CsCl-type AgLa by revPBE+D3 → E_f -0.17 eV atom⁻¹
hexagonal Pt2B (platinum boride) (space group P6_3/mmc) by DFT-LDA → E_f -0.19 eV atom⁻¹
trigonal dichromium nitride (space group P-31m) by vdW-DF-cx → E_f -0.53 eV atom⁻¹ [observed: formation enthalpy -26.5 kcal/mol (298 K)]
monoclinic AsRb3S11Ta2 (space group Cc) by vdW-DF-cx → E_f -0.91 eV atom⁻¹
orthorhombic CsDyZnTe3 (cesium dysprosium zinc telluride) (space group Cmcm) by optB86b-vdW → E_f -1.12 eV atom⁻¹
fluorite terbium dioxide by PET-OMat (a learned potential that was trained on PBE), at its own relaxed structure and not DFT's (remark: in space group I4/mmm) → E_f -2.73 eV atom⁻¹ [observed: formation enthalpy -971.4 kJ/mol, or -3.356 eV/atom (powder, solution calorimetry on a series of terbium oxides)]
1T-chromium ditelluride by rVV10 → E_f -0.12 eV atom⁻¹
tetragonal intermetallic Sc2Co (space group I4/mcm) by HSE06+D3 → E_f -0.10 eV atom⁻¹ [observed: formation enthalpy -80.2 kJ/mol, or -0.277 eV per atom (give or take 0.02, by direct synthesis calorimetry)]
jalpaite (Ag3CuS2) by vdW-DF2 → E_f -0.14 eV atom⁻¹
monoclinic CeNaP2Se6 (space group P2_1/c) by SCAN → E_f -0.89 eV atom⁻¹
orthorhombic chromium arsenide (space group Pnma) by vdW-DF3-opt2 → E_f -0.19 eV atom⁻¹
monoclinic EuKPSe4 (space group P2_1/m) by r2SCAN+D3 → E_f -1.17 eV atom⁻¹
AlB2-type chromium diboride by revPBE → E_f -0.35 eV atom⁻¹ [observed: formation enthalpy -130 kJ/mol (298 K)]
monoclinic gold monoselenide (space group C2/m) by r2SCAN+rVV10 → E_f -0.09 eV atom⁻¹ [observed: formation enthalpy -8.36 kJ/mol, or -0.0433 eV per atom (with 3–5% of the gold replaced by silver, at 298 K, by solid-state galvanic cells)]
orthorhombic Ba2GdInSe5 (barium gadolinium indium selenide) (space group Cmc2_1) by B3LYP → E_f -1.89 eV atom⁻¹
chalcopyrite AgFeSe2 (space group I-42d) by revPBE → E_f -0.18 eV atom⁻¹
PbFCl-type lanthanum oxychloride by B3LYP → E_f -3.46 eV atom⁻¹ [observed: formation enthalpy -243.8 kcal/mol (298 K)]
antiferroelectric orthorhombic lead hafnate by MS2 → E_f -2.55 eV atom⁻¹
Magnéli phase tetratitanium heptoxide by GGA-PBE → E_f -2.98 eV atom⁻¹ [observed: formation enthalpy -3389.6 kJ/mol (298 K)]
hexagonal intermetallic Sc5Ga3 (space group P6_3/mcm) by r2SCAN0 → E_f -0.61 eV atom⁻¹ [observed: formation enthalpy -475.2 kJ/mol (powder, 298 K, direct synthesis calorimetry)]
elpasolite cesium sodium bismuth chloride by HSE06, corrected for spin-orbit coupling → E_f -1.67 eV atom⁻¹
monoclinic lanthanum dititanate by optB88-vdW → E_f -3.65 eV atom⁻¹
chalcanthite (CuSO4·5H2O) by B3LYP → E_f -1.07 eV atom⁻¹ [observed: formation enthalpy -2280 kJ/mol for CuSO4(H2O)5, or -1.125 eV/atom (triclinic)]
orthorhombic O21Pb4Se6V2 (space group Fdd2) by GGA-PBE → E_f -1.25 eV atom⁻¹